Calculated properties

According to vdW-DF3-opt2, AgCuCl6 in R-3, #148 has a volume of 21.4 Å³/atom.

According to SevenNet-0 (machine-learned potential), Pt9LiAg2 in P-3m1, #164 (under biaxial strain of -1.6% in the (0001) plane) has a volume of 15.4 Å³/atom.

At the WC level, PtSbS in P2_13, #198 shows a volume of 19.8 Å³/atom.

According to MACE-MPA-0 (machine-learned potential), Hf2Zr2Al3 in P6/mmm, #191 (under biaxial strain of -1% in the (0001) plane) has a volume of 19.2 Å³/atom.

At the GGA-PBEsol level, CoNiB in Aem2, #39 shows a volume of 8.4 Å³/atom.

At the GGA-PBEsol level, ZrTiO4 in I4_1md, #109 (external pressure of 9 GPa) shows a volume of 11.1 Å³/atom.

According to PET-MAD-S 1.6 (machine-learned potential), Zr8SiC3 in R-3m, #166 (external pressure of 8 GPa) has a volume of 17.7 Å³/atom.

According to CHGNet 0.3.0 (machine-learned potential), NiPt in Amm2, #38 (+1% strain applied along the [001] axis) has a volume of 13.4 Å³/atom.

According to SevenNet-l3i5 (machine-learned potential), MgCu2ZnO4 in Pmm2, #25 (Pmm2 site ordering, fraction of unlike pairs = 33%) has a volume of 11.4 Å³/atom.

At the r2SCAN+D3(BJ) level, GeS2 in P4_2/nmc, #137 (external pressure of 1 GPa) shows a volume of 21.4 Å³/atom. Measurements on GeS2 (I-42d) at ambient pressure find a volume of 22.88 Å³/atom (diffraction).

According to LAK, cubic Pt3Al (under biaxial strain of +1% in the (111) plane) has a volume of 15.3 Å³/atom.

According to AM05, InBr in Cmcm, #63 has a volume of 31.6 Å³/atom. In the lab, it shows a volume of 32.67 Å³/atom (diffraction).

According to r2SCAN meta-GGA, TiIr2Ga in I4/mmm has a volume of 14.3 Å³/atom.

According to HSE06 hybrid DFT, Zr5CrN6 in C2/m, #12 (remark: not the ground state) has a volume of 11.4 Å³/atom.

According to r2SCAN meta-GGA, Nb4W2CoNi in R-3m, #166 has a volume of 15.9 Å³/atom.

According to r2SCAN meta-GGA, Pd2Si in P63/mmc (at 15 GPa) has a volume of 13.2 Å³/atom. When Pd2Si (P-62m) at ambient pressure is measured, the volume is 13.94 Å³/atom (diffraction).

At the vdW-DF-cx level, In4GaPSb4 in R3m shows a volume of 32.7 Å³/atom.

According to r2SCAN meta-GGA, Ta3Co7NiAl in P3m1, #156 has a volume of 12.6 Å³/atom.

At the SevenNet-l3i5 (machine-learned potential) level, Ti3MoIn2 in Cmmm, #65 (remark: doubtful: it relaxed to a cell whose proportions differ from the given one's by over 8%) shows a volume of 18.2 Å³/atom.

At the GGA-PBEsol level, Ca2Rh in I4/mmm, #139 shows a volume of 25.9 Å³/atom.

At the BEEF-vdW level, Mo5CuAl4 in P4/mmm, #123 shows a volume of 15.2 Å³/atom.

According to r2SCAN+D3(BJ), LuInCl6 in C2/c, #15 has a volume of 27.4 Å³/atom.

According to r2SCAN+rVV10, Cu2MoSe4 in Aem2, #39 has a volume of 22.1 Å³/atom.

At the WC level, Ca2CdH6 in I4/mmm, #139 shows a volume of 10.9 Å³/atom.